According to r2SCAN+rVV10 with HSE06 band edges, the tetragonal Cu₂HgSiTe₄ (001)/tetragonal actinium oxybromide (001) heterojunction has a valence band discontinuity ΔE_v (positive if higher in Cu₂HgSiTe₄) of 2.75 eV and a conduction band discontinuity ΔE_c (positive if higher in Cu₂HgSiTe₄) of -1.74 eV.
According to r2SCAN+rVV10, hexagonal niobium nitride (101̄0) on cubic lithium sulfide (111) has a smallest cross-interface atomic separation of 2.22 Å and a potential step due to the interface dipole of 0.960 eV.
At the r2SCAN+rVV10 level, P-1 CaGe2O5(10-1) on I41/amd TiO2(101) shows a work of interfacial separation of 1.34 J/m², a smallest cross-interface atomic separation of 1.85 Å and a potential step due to the interface dipole of -0.902 eV.
At the r2SCAN+rVV10 with HSE06 band edges level, the cubic rubidium fluoride (100)/tetragonal BaHfN₂ (001) heterojunction, lattice match 2 shows a valence band discontinuity ΔE_v (positive if higher in RbF) of -5.79 eV and a conduction band discontinuity ΔE_c (positive if higher in RbF) of -0.194 eV.
According to r2SCAN+rVV10, trigonal gallium phosphate (0001) on hexagonal tungsten disulfide (0001) has a work of interfacial separation of 0.0200 J/m², a smallest cross-interface atomic separation of 2.57 Å and a potential step due to the interface dipole of 1.18 eV.
According to r2SCAN+rVV10 with HSE06 band edges, face-centered cubic gold (100) on orthorhombic tin sesquisulfide (001) (remark: this method failed a lab check: a barrier's change between two metals on one substrate) has a Φ_Bn of 0.422 eV and a Φ_Bp of 0.802 eV.
According to r2SCAN+rVV10 with HSE06 band edges, the cubic strontium fluoride (111)/tetragonal barium trisulfide (100) heterojunction, lattice match 2 has a valence band discontinuity ΔE_v (positive if higher in SrF₂) of -4.54 eV and a conduction band discontinuity ΔE_c (positive if higher in SrF₂) of 2.08 eV.
At the r2SCAN+rVV10 level, P-3m1 PtSe2(0001) on Fm-3m Na2Te(111) (remark: this method failed a lab check: work of separation) shows a work of interfacial separation of 0.294 J/m².
At the r2SCAN level, tetragonal LiZnBe₅BO₈ [P4̄2m] shows an E_f of -2.64 eV atom⁻¹.
According to r2SCAN+rVV10 with HSE06 band edges, hexagonal Pt₂B (0001) on rhombohedral lithium tantalate (112̄0) (remark: this method failed a lab check: a barrier's change between two metals on one substrate) has a Φ_Bn of 1.58 eV and a Φ_Bp of 3.67 eV.
According to r2SCAN, indium arsenide (110) covered by ruthenium has an interfacial energy γ of 1.20 J/m².
According to HSE06 + SOC, the Si₀.₂₅Ge₀.₆₂₅Sn₀.₁₂₅/Ge₀.₂₈₁₂₅Si₀.₇₁₈₇₅ heterojunction (substrate: Si₀.₇₅Ge₀.₂₅(001)) has a conduction band discontinuity ΔE_c (positive if higher in Ge0.28125Si0.71875) of -0.125 eV, a valence band discontinuity ΔE_v (positive if higher in Si₀.₂₅Ge₀.₆₂₅Sn₀.₁₂₅) of 0.754 eV, a theoretical bandgap of Si₀.₂₅Ge₀.₆₂₅Sn₀.₁₂₅ of 0.387 eV and a theoretical bandgap of Ge0.28125Si0.71875 of 1.02 eV.
According to r2SCAN+rVV10, tetragonal MnIr (110) on tetragonal Ba₂HfS₄ (110) has a smallest cross-interface atomic separation of 2.36 Å and a potential step due to the interface dipole of 0.575 eV.
According to r2SCAN+rVV10, cubic potassium selenide (110) on monoclinic barium orthotitanate (101̄) has a work of interfacial separation of 0.621 J/m², a smallest cross-interface atomic separation of 2.54 Å and a potential step due to the interface dipole of -0.0336 eV.
At the r2SCAN+rVV10 with HSE06 band edges level, the hexagonal barium nickelate (112̄0)/cubic lead sulfide (100) heterojunction shows a valence band discontinuity ΔE_v (positive if higher in BaNiO₃) of -2.86 eV and a conduction band discontinuity ΔE_c (positive if higher in BaNiO₃) of -0.109 eV.
According to r2SCAN, triclinic PbHg₃CdZn₄Sn₃O₁₆ [P1] has a smallest principal value of the conduction-band effective mass tensor of 0.16 mₑ, a largest principal value of the conduction-band effective mass tensor of 0.18 mₑ, a vertical energy gap from the conduction band edge to the next band up of 2.74 eV, a minimum energy separation to the next conduction band for states near the CBM of 2.57 eV, a magnitude of the exchange splitting of the conduction band edge of 0.00 eV and a lowest hole effective mass in any crystal direction of 4.46 mₑ.
At the r2SCAN+rVV10 level, Fm-3m VN(100) on Fm-3m Fe3Al(100) shows a smallest cross-interface atomic separation of 1.88 Å.
According to r2SCAN+rVV10 with HSE06 band edges, cubic titanium nitride (100) on orthorhombic barium zinc fluoride (010) (remark: this method failed a lab check: a barrier's change between two metals on one substrate) has a Φ_Bn of 0.364 eV and a Φ_Bp of 6.80 eV.
According to r2SCAN+rVV10, hexagonal gallium nitride (101̄0) on M-GdNbO₄ (110) has a work of interfacial separation of 1.53 J/m², a smallest cross-interface atomic separation of 1.88 Å and a potential step due to the interface dipole of 1.94 eV.
At the r2SCAN level, cubic Nb₃In [Pm3̄n] shows a mean atomic volume of 18.7 Å^3/atom. In experiments on it, the volume is 18.64 Å³/atom (diffraction).
At the r2SCAN+rVV10 level, orthorhombic nickel monosilicide (001) on cubic cadmium fluoride (111), lattice match 2 (remark: this method failed a lab check: work of separation) shows a work of interfacial separation of 1.24 J/m².
At the r2SCAN+rVV10 level, the InOCl bilayer (remark: this method failed a lab check: normal stiffness) shows a normal stiffness K_n of 33.7 GPa/nm.
According to r2SCAN+rVV10, TiAl3-type NbGa₃ (001) on cubic strontium titanate (100) has a smallest cross-interface atomic separation of 2.15 Å and a potential step due to the interface dipole of 0.106 eV.
At the r2SCAN level, YGa3 [Pm-3m] shows an E_f of -0.54 eV atom⁻¹.